First-principles data

| Crystal | Space group | Case | Functional | Remark | Result | lab value |
|---|---|---|---|---|---|---|
| hexagonal WC | P-6m2 | +3% uniaxial strain along [11-20], other dimensions held | r²SCAN | - | average nearest-neighbor distance 2.206 Å; d_min(C–first shell) 2.206 Å; maximum first-shell C–neighbour separation r_max 2.226 Å | - |
| monoclinic C20H8N2S4 | #14 | - | HSE06+D3 | - | volume 12.0 Å³/atom | volume = 11.75 Å³/atom (173 K, diffraction) |
| tetragonal MoV2N | #129 | - | r2SCAN+SOC | - | volume 11.6 Å³/atom | - |
| monoclinic B4N2PSb | #8 | -3% biaxial strain in (100), no Poisson relaxation | HSE06 | - | density of states N(E) averaged over approximately EF ± 0.2 eV 0.072 states/eV per atom | - |
| rhombohedral Sc2MnAlO6 | #146 | - | r²SCAN | - | net spin moment 0.40 μB/atom | - |
| C13H10N4Te5 | C2 | +1.5% biaxial strain in the (010) plane | PET-OMAD-S+D3(BJ) (machine-learned potential) | doubtful: it relaxed to a cell whose proportions differ from the given one's by over 8% | volume 13.9 Å³/atom | - |
| HfSnMo2O10 | P-1 | - | r²SCAN | - | mass per unit volume 4.832 g/cm^3; average nearest-neighbor distance 1.813 Å; unit-cell edge length a 5.754 Å; unit-cell edge length b 5.782 Å; c lattice constant 7.638 Å; average Sn-site bond length (6 nearest neighbors) 2.072 Å | - |
| tetragonal Ta2MnPd9 | #139 | - | PBEsol | not the ground state | density of states N(E) averaged over approximately EF ± 0.4 eV 0.521 states/eV per atom; spin polarization ratio near the Fermi energy 5.16 %; maximum local spin moment 4.190 Bohr magnetons | - |
| Na3VSSe3 | R3m | - | HSE12s | - | theoretical energy gap 2.78 eV | - |
| NiAs-type NbS | P63/mmc | at 7.5 GPa | PBEsol | - | density of states N(E) averaged over approximately EF ± 0.2 eV 0.635 states/eV per atom; mean magnitude of the group velocity on the Fermi surface 5.373 10⁵ m/s | - |
| monoclinic Mg3CdHf4Au6 | #6 | - | r²SCAN | - | mean first-shell distance at the Au site 3.000 Å | - |
| cubic Rh7Cd | #225 | same cell size and shape as Rh7In | r²SCAN | - | density of states N(E) averaged over approximately EF ± 0.2 eV 1.143 states/eV per atom | - |
| triclinic C24H56BiI9N4 | #2 | uniaxial strain ε = +1.5% along [010] | HSE06 | doubtful: the cell may not be fully relaxed | volume 14.0 Å³/atom | unstrained C24H56BiI9N4 (P-1): volume = 12.49 Å³/atom (290 K, diffraction) |
| orthorhombic KAgF2 | #51 | - | HSE12s | - | theoretical min. direct gap 3.632 eV | - |
| orthorhombic TiTa2NbO8 | #21 | - | PBEsol | - | volume 11.6 Å³/atom | - |
| MgPdGa | I4mm | - | r²SCAN | - | minimum optical phonon frequency ω_min at the Γ point (imaginary modes negative) 141.0 cm-1 | - |
| tetragonal YC2 | - | +2% [110] uniaxial strain, lateral dimensions fixed | PBEsol | - | density of states N(E) averaged over approximately EF ± 0.2 eV 0.250 states/eV per atom; mean magnitude of the group velocity on the Fermi surface 9.415 10⁵ m/s; strain energy 2.774 meV per atom; stress along the uniaxial loading direction (positive for tension) 4.278 GPa | - |
| tetragonal RbZn4As3 | #123 | -0.5% equibiaxial strain in (001) | MACE-MPA-0 (machine-learned potential) | - | minimum optical phonon frequency ω_min at the Γ point (imaginary modes negative) 42.83 cm-1 | - |
| monoclinic Pd6CuAu | #10 | - | PBEsol+DMFT | - | largest screened d-shell local moment in the paramagnetic phase 0.117 Bohr magnetons; largest instantaneous d-electron local moment 0.686 Bohr magnetons; quasiparticle mass renormalization 1.175 | - |
| LuPd5Al2 | I4/mmm | - | SevenNet-0 (machine-learned potential) | - | volume 15.8 Å³/atom | - |
| ReMo3O12 | Im-3m | - | HSE06 | - | theoretical energy gap 0.00 eV | - |
| HfTiSn4Al6 | I-42m | on the lattice of HfTiGa4Al6 | r2SCAN+D3(BJ)-ATM | - | density of states N(E) averaged over approximately EF ± 0.4 eV 0.350 states/eV per atom | - |
| orthorhombic Ba3Sr5Mg | #44 | -0.75% equibiaxial strain in (010) | r²SCAN | - | unit-cell edge length a 5.021 Å; unit-cell edge length b 13.90 Å; c lattice constant 13.76 Å; mass per unit volume 3.025 g/cm^3; average nearest-neighbor distance 3.991 Å; d_min(Mg–first shell) 3.902 Å | - |
| tetragonal LaFeSi | #129 | +1.5% equibiaxial strain in (100) | r²SCAN | - | density of states N(E) averaged over approximately EF ± 0.2 eV 0.922 states/eV per atom; strain energy 3.306 meV per atom; average in-plane stress (σxx + σyy)/2 (tensile > 0) 1.626 GPa | - |